formula, space group, theory, net magnetic moment [μB per atom], observed
Ca2IrO4, Pbam, r2SCAN, 0.00, -
Sr3Y2P4, Immm, r2SCAN, 0.00, -
Sr4SiSe2, C2/m, r2SCAN, 0.00, -
CuSbTe2, R-3m, r2SCAN+rVV10, 0.00, -
CaPd4Si2, P42/mnm, r2SCAN, 0.00, -
LaNi, Cmcm, r2SCAN, 0.00, -
BaAuF6, C2/m, r2SCAN+rVV10, 0.00, -
MnPtSi, P-62m, r2SCAN, 0.00, "MnPtSi (orthorhombic TiNiSi-type, Pnma): saturation moment per atom = 1 μB (in a saturating field, 2 K, pulsed-field magnetisation up to 600 kOe)"
S2N2, P21/c, HSE06+D3, 0.00, -
La5Sb4P, I4/m, r2SCAN+rVV10, 0.00, -
Fe3CoAl4, P1, r2SCAN, 0.00, -
Li4TeO5, I4/m, r2SCAN, 0.00, -